Computed values

Ca2Ba2Sb2O (I4/mmm, no. 139); DFT (LDA); calculated smallest direct gap: 0.351 eV
Au6PdHg (I4/mmm, no. 139); DFT-PBEsol (remark: doubtful); density of states within about 0.2 eV of the Fermi level: 0.316 states/eV per atom
chalcopyrite zinc germanium arsenide, -3% uniaxial strain along [100]; DFT-HSE06 (remark: without LO-TO splitting); highest zone-center phonon frequency: 281 cm⁻¹ [measured: unstrained ZnGeAs2 (I-42d): highest zone-centre phonon 276 cm⁻¹ (room-temperature micro-Raman)]
InCuNi2 (I4/mmm, no. 139); DFT-r2SCAN; resistivity times mean free path, ρλ (in the basal plane): 13.42 10⁻¹⁶ Ω m²; resistivity times mean free path, ρλ (along c): 6.636 10⁻¹⁶ Ω m²
Ca4Sn3As5 (Cm); DFT-HSE06; calculated band gap: 0.0 eV
MoTaS3Te (P3m1, no. 156); OFR2; net magnetic moment: 0.1 μB per atom
Heusler MnPd2Ge (Fm-3m); DFT-PBEsol (remark: without LO-TO splitting); highest zone-center phonon frequency: 208 cm⁻¹
MoNbN (P31m, no. 157); MACE-MPA-0 (machine-learned potential); elastic constant C44: 72.45 GPa; Poisson's ratio (Hill average): 0.366; longitudinal speed of sound in a polycrystal: 6.427 km/s; transverse speed of sound in a polycrystal: 2.955 km/s; elastic Debye temperature: 422.1 K
In2Zn2LuY3 (P-4m2, no. 115); PET-OMat-S (machine-learned potential); bulk modulus: 60 GPa
La4Ba3Se9 (R3, no. 146); DFT-PBEsol; formation energy: -2.0 eV per atom
AlAuV (P63/mmc, no. 194); r2SCAN+SOC (remark: not the ground state); net magnetic moment: 0.9 μB per atom
TiBa2GeO6 (Fm-3m, no. 225); DFT (LDA) (remark: doubtful); mean electron effective mass: 0.75 electron masses
SnMnLi2Se4 (I-4, no. 82), -3% biaxial strain in the (001) plane; PBEsol+U+SOC; net magnetic moment: 0.0 μB per atom
Au2GeSSe2 (Imm2, no. 44); PET-MAD-S 1.6 (machine-learned potential); bulk modulus: 47 GPa
SnCuScMg (F-43m, no. 216), on the lattice of MgScPdSn; r2SCAN+rVV10 (remark: doubtful); density of states within about 0.2 eV of the Fermi level: 0.367 states/eV per atom; mean Fermi velocity: 4.863 10⁵ m/s
AlTiB4 (P6/mmm, no. 191), 1 + 1 superlattice; M11-L; density of states within about 0.4 eV of the Fermi level: 0.247 states/eV per atom
Al4GaP2As3 (I-4m2, no. 119), -0.75% uniaxial strain along [110]; DFT-r2SCAN; mean transverse strain: 0.242 %
Y2SiMoO8 (I-4, no. 82); SevenNet-0+D3(BJ) (machine-learned potential) (remark: without LO-TO splitting); highest zone-center phonon frequency: 877 cm⁻¹
Al2PSb (P3m1), +3% uniaxial strain along [11-20]; DFT-r2SCAN; energy relative to the unstrained cell: 6.938 meV/atom; uniaxial stress, positive in tension: 2.950 GPa
In3B2AsSb4 (R3m, no. 160); DFT-HSE06; volume: 27 Å³ per atom
CuCdCa4O6 (C2/m, no. 12); DFT-HSE06; formation energy: -2.2 eV per atom
AgY2 (P4/mmm); DFT-r2SCAN; resistivity at 300 K: 51 μΩ cm
V4PdSi5 (P4/mmm); DFT (LDA); density of states within about 0.2 eV of the Fermi level: 0.923 states/eV per atom
Al2In3As3Sb2 (R3m, no. 160); PET-OMat-S+D3(BJ) (machine-learned potential); lowest optical phonon at the zone centre (negative if imaginary): 26.23 cm⁻¹; mean lattice thermal conductivity at 300 K: 4.871 W/(m K); lattice thermal conductivity across the c axis at 300 K: 6.281 W/(m K); lattice thermal conductivity along the c axis at 300 K: 2.052 W/(m K); mean lattice thermal conductivity at 300 K with a single isotope of each element: 4.887 W/(m K)